DFT results

K$_{2}$CuSb (space group Cmcm) | r2SCAN meta-GGA | lattice constant a 10.55 angstrom | b-axis lattice constant 7.896 angstrom | c lattice constant 6.242 angstrom | density ρ 3.367 g cm⁻³ | mean NN distance 3.017 angstrom | minimum first-shell coordination distance d$_{min}$ of Sb 2.501 angstrom
NiPtF$_{6}$ (space group R$\bar{3}$), +1.5% equibiaxial strain in (0001), other strain components zero | DFT-LDA | mean NN distance 1.933 angstrom | minimum first-shell coordination distance d$_{min}$ of Ni 1.931 angstrom | longest center-to-vertex distance in the Ni coordination polyhedron 1.931 angstrom
Ga$_{2}$Al$_{2}$PAs$_{3}$ (space group P$\bar{4}$m2), biaxially strained by -1% in the (001) plane | optB88-vdW (remark: doubtful) | CBM effective mass 0.12 m_0
MgY$_{2}$O$_{4}$ (space group I4/mmm) | LAK (remark: doubtful: it includes the strain energy of another functional's geometry) | formation energy per atom -3.45 eV per atom
CuNiF$_{4}$ (space group Cmmm), uniaxial [100] strain of -1.5% | PET-OMat-S (machine-learned potential) (remark: doubtful: it relaxed to a cell whose proportions differ from the given one's by over 8%) | E$_{strain}$ 1.230 meV/atom | σ (uniaxial, tension positive) -2.273 GPa
cubic rubidium germanium iodide | PBE+SOC | arithmetic mean of the Voigt and Reuss shear moduli 9.80 GPa | E$_{VRH}$ 24.84 GPa | single-crystal elastic constant C11 39.83 GPa | single-crystal elastic constant C12 6.78 GPa | single-crystal elastic constant C44 6.81 GPa
BaPbSn$_{2}$O$_{6}$ (space group Amm2) | optB88-vdW (remark: doubtful: the gap is so narrow that the bands may be inverted) | CBM effective mass 0.19 m_0
Y3Sc2GaN6 (space group P3m1), +1.6% biaxial strain in the (11-20) plane | DFT (PBEsol) | perpendicular strain ε$_{⊥}$ along the (11$\bar{2}$0) normal -1.081 %
NbAlBa2Se6 (space group P4/mmm, No. 123) | PET-OMat-S (machine-learned potential) | single-crystal elastic constant C44 24.42 GPa
RuAu$_{4}$ (space group R$\bar{3}$m) | SevenNet-0 (machine-learned potential) | single-crystal elastic constant C44 11.12 GPa | ν$_{H}$ 0.411 | longitudinal sound speed in the polycrystalline material 3.015 km/s | shear sound speed (polycrystalline) 1.173 km/s | elastic-constant Debye temperature T$_{D}$ 153.7 K
Ga3AlN4 (space group P-43m) | PET-MAD-S 1.6+D3(BJ) (machine-learned potential) | volume 11.0 Å³/atom
MoH (space group P42/mmc) | DFT (PBE) | volume 9.6 Å³/atom
GaSb (gallium antimonide) (space group I$\bar{4}$m2), -2.25% axial strain along [110] at fixed cross-section | LAK | N(E) within ~0.2 eV of E$_{F}$ 0.388 states/eV per atom | average Fermi velocity 12.01 10⁵ m/s | σ (uniaxial, tension positive) -2.319 GPa
Ti$_{3}$Nb$_{2}$N$_{5}$ (space group R$\bar{3}$m), biaxially strained by +0.8% in the (10$\bar{1}$0) plane | PET-OMAD-S (machine-learned potential) | E$_{strain}$ 1.913 meV/atom | average in-plane stress (tensile positive) 3.837 GPa
Ag$_{4}$GaAl$_{7}$ (space group R3m), lattice fixed to that of Cu$_{4}$GaAl$_{7}$ | DFT (PBEsol) | N(E) within ~0.4 eV of E$_{F}$ 0.261 states/eV per atom
MgS (magnesium sulfide) (space group P3m1), biaxially strained by +1% in the (0001) plane | r2SCAN meta-GGA (remark: without LO-TO splitting) | top zone-centre optical mode 419 cm-1 [experiment: unstrained MgS (Fm-3m): highest zone-centre phonon = 240 cm⁻¹ (infrared spectroscopy)]
Mo$_{3}$WS$_{6}$Se$_{2}$ (space group P3m1) | PBE+D3(BJ) | volume 17.9 Å³/atom
Pb$_{2}$ZrTiO$_{6}$ (PZT 50/50) (space group P4/mmm) | SevenNet-l3i5 (machine-learned potential) (remark: without LO-TO splitting) | top zone-centre optical mode 720 cm-1
zinc-blende boron phosphide | HSE06@PBE | computed electronic band gap 1.95 eV [experiment: band gap = 2.0 eV (298 K)]
LaAsTe$_{3}$ (space group P2$_{1}$/m), uniaxial [100] strain of -1.5% | DFT-LDA | volume 29.0 Å³/atom
RhHgPb$_{4}$ (space group I422), uniaxial [100] strain of +0.75% | SCAN | N(E) within ~0.2 eV of E$_{F}$ 0.554 states/eV per atom
PbCd$_{2}$Se$_{3}$ (space group P$\bar{3}$m1) | DFT (PBE) | density ρ 7.213 g cm⁻³ | mean NN distance 2.915 angstrom | lattice constant a 4.170 angstrom | c lattice constant 10.22 angstrom | mean Cd-site bond distance (CN = 6) 2.891 angstrom
TaMoCo$_{6}$ (space group P4/mmm), at 10 gigapascals | r2SCAN meta-GGA | volume 11.1 Å³/atom
ZrS$_{2}$ (zirconium disulfide) (space group Fm$\bar{3}$m) | DFT (PBE) | lowest Γ-point phonon frequency excluding acoustic modes (imaginary reported as negative) 138.4 cm-1
In$_{5}$P$_{2}$Sb$_{3}$ (space group Imm2) | r2SCAN meta-GGA | volume 31.1 Å³/atom
AuSbV2O7 (space group C2), +1.5% biaxial strain in the (001) plane | DFT (PBEsol) | computed minimum direct band gap 1.918 eV
Pb$_{2}$SeTe (space group P$\bar{4}$m2) | DFT (PBE) | volume 44.8 Å³/atom
Al2AsSb (space group P-4m2) | DFT (PBE) | lowest Γ-point phonon frequency excluding acoustic modes (imaginary reported as negative) 58.20 cm-1
Ga$_{4}$SeTe$_{5}$ (space group R$\bar{3}$m) | rev-vdW-DF2 | density ρ 6.392 g cm⁻³ | mean NN distance 2.784 angstrom | lattice constant a 4.053 angstrom | c lattice constant 54.56 angstrom | mean Ga-site bond distance (CN = 6) 2.837 angstrom
GeSb$_{2}$O$_{6}$ (space group R3), lattice fixed to that of SnSb$_{2}$O$_{6}$ | SevenNet-l3i5 (machine-learned potential) | arithmetic mean of the Voigt and Reuss shear moduli 26.66 GPa | E$_{VRH}$ 62.87 GPa | single-crystal elastic constant C11 63.28 GPa | single-crystal elastic constant C12 30.90 GPa | single-crystal elastic constant C13 -11.42 GPa | single-crystal elastic constant C33 157.2 GPa
CoNiAl2 (space group R3m) | EAM (force field) (remark: doubtful: it relaxed to a cell whose proportions differ from the given one's by over 8%) | compression modulus 78 GPa
Li (space group Fm-3m) | DFT (PBE) | N(E) within ~0.2 eV of E$_{F}$ 0.496 states/eV per atom | average Fermi velocity 7.972 10⁵ m/s | arithmetic mean of the Voigt and Reuss shear moduli 5.64 GPa | E$_{VRH}$ 14.93 GPa | single-crystal elastic constant C11 16.57 GPa | single-crystal elastic constant C12 12.86 GPa [experiment: Li (Im-3m): shear modulus = 4.22 GPa, Young's modulus = 11.47 GPa]